DFT results

- triclinic ordered Cs₀.₄Na₀.₂Li₀.₄Br (space group P1, triclinic), +3% [100] uniaxial strain: evGW0@r²SCAN calculated VBM–CBM gap 7.09 eV
- orthorhombic In₂Ga₃AlAs₆ (space group C222, orthorhombic), under biaxial strain of -1.5% in the (001) plane: HSE06 hybrid DFT calculated VBM–CBM gap 1.18 eV
- monoclinic NaBe₂Zn₂P₃ (space group C2/m, monoclinic), R3̄m ordering, 67% unlike pairs: PBE0-1/3 calculated VBM–CBM gap 2.04 eV
- rhombohedral K₂CdSnCl₆ (space group R3, rhombohedral), at the lattice parameters of K₂CdSnBr₆: r²SCAN+D3(BJ) calculated VBM–CBM gap 2.80 eV
- tetragonal Pt₆PbAl (space group P4/mmm, tetragonal): HSE06 hybrid DFT calculated VBM–CBM gap 0.00 eV
- tetragonal Na₃GaI₄ (space group I4/mmm, tetragonal), uniaxial strain ∥ [110]: +3%, transverse dimensions constant: AM05 calculated VBM–CBM gap 2.21 eV
- monoclinic Rb₂Pb₃Te₅ (space group C2/m, monoclinic): HISS calculated VBM–CBM gap 0.36 eV
- trigonal RaMnTeO₆ (space group P312, trigonal), under 6 GPa: DD-r²SCANH calculated VBM–CBM gap 4.69 eV
- tetragonal Sc₂Ni₉Ga (space group P4/mmm, tetragonal): DFT-LDA calculated VBM–CBM gap 0.00 eV
- rhombohedral Lu₂S₃ (lutetium sesquisulfide) (space group R3̄m, rhombohedral), under biaxial strain of -1% in the (0001) plane: rev-vdW-DF2 calculated VBM–CBM gap 1.96 eV; vs lab value: unstrained Lu2S3 (corundum, R-3c): band gap 3.18 eV
- cubic YCoZn₄ (space group F4̄3m, cubic), under 2.5 GPa: rSCAN calculated VBM–CBM gap 0.29 eV
- tetragonal CaC₂ (calcium dicarbide) (space group I4/mmm, tetragonal), under biaxial strain of +3% in the (001) plane: AM05 calculated VBM–CBM gap 1.37 eV
- orthorhombic antimony(III) selenide (space group Pnma, orthorhombic), +3% shear deformation between [001] and [010]: DD-RSH-CAM calculated VBM–CBM gap 1.33 eV; vs lab value: unstrained Sb2Se3 (Pnma): band gap 1.2 eV (300 K)
- rhombohedral In₆GaN₇ (space group R3, rhombohedral): mBJ calculated VBM–CBM gap 0.82 eV
- tetragonal Sr₂Cr₃As₂O₂ (space group I4/mmm, tetragonal), ferromagnetic: HSE06 hybrid DFT calculated VBM–CBM gap 0.00 eV
- tetragonal Co₃Mo₂Al (space group P4/mmm, tetragonal): HSE06 hybrid DFT calculated VBM–CBM gap 0.00 eV
- tetragonal MnNi₃Pt (space group I4mm, tetragonal): PBEsol+DMFT (remark: not the ground state) calculated VBM–CBM gap 0.00 eV
- cubic Cu₄Cd₃SnBi₄ (space group P4̄3m, cubic): GGA-PBEsol calculated VBM–CBM gap 0.00 eV
- Lu2Si2O7 (space group C2/m), +2.25% shear strain between [001] and [010]: HSE06 hybrid DFT calculated VBM–CBM gap 6.50 eV; vs lab value: unstrained Lu2Si2O7 (C2/m): optical gap 7.15 eV (10 K, exciton peak in synchrotron VUV luminescence excitation)
- monoclinic CH₄N₂Te (space group P2₁/c, monoclinic): HSE06+D3 calculated VBM–CBM gap 4.14 eV
- SnPt4S3Se7 (space group P3m1): v2-sregTM calculated VBM–CBM gap 0.24 eV
- 2H-tungsten(IV) sulfide, +2.4% shear deformation between [112̄0] and [11̄00]: DFT-LDA calculated VBM–CBM gap 1.02 eV; vs lab value: unstrained WS2 (layer-type, P63/mmc): band gap 1.35 eV
- 2H-YCuO₂ (space group P6₃/mmc, hexagonal): DFT-LDA calculated VBM–CBM gap 2.67 eV; vs lab value: YCuO2 (phase not stated): optical gap 3.5 eV
- tetragonal CaAu₄Bi₄ (space group I4/m, tetragonal): HSE06 hybrid DFT calculated VBM–CBM gap 0.00 eV
- monoclinic HgN₂ (space group C2/m, monoclinic), under 0.5 GPa: MN15 calculated VBM–CBM gap 1.41 eV
- rhombohedral Pb₂SnCdTe₄ (space group R3m, rhombohedral), R3m ordering, 10% unlike pairs: r2SCAN meta-GGA (remark: doubtful: the gap is so narrow that the bands may be crossed or inverted) calculated VBM–CBM gap 0.12 eV
- rhombohedral ZnTe (zinc telluride) (space group R3m, rhombohedral): r2SCAN meta-GGA calculated VBM–CBM gap 1.81 eV; vs lab value: ZnTe (F-43m): band gap 2.26 eV (298 K)
- inverse perovskite Sr₃GeO (space group Pnma, orthorhombic), under biaxial strain of +0.75% in the (001) plane: HSE06 hybrid DFT calculated VBM–CBM gap 0.87 eV
- monoclinic SO₃ (sulfuric anhydride) (space group P2₁/c, monoclinic), -1% [001] uniaxial strain: HSE06+D3(BJ) calculated VBM–CBM gap 7.48 eV
- RbSeO2F (space group P21/m): HSE06 hybrid DFT calculated VBM–CBM gap 5.20 eV
- orthorhombic Y₂NiPdAs₂ (space group Pmc2₁, orthorhombic), uniaxial strain ∥ [010]: +1.6%, transverse dimensions constant: TASK calculated VBM–CBM gap 0.00 eV
- tetragonal V₂CoNi₃ (space group P4/mmm, tetragonal): LDA+SOC calculated VBM–CBM gap 0.00 eV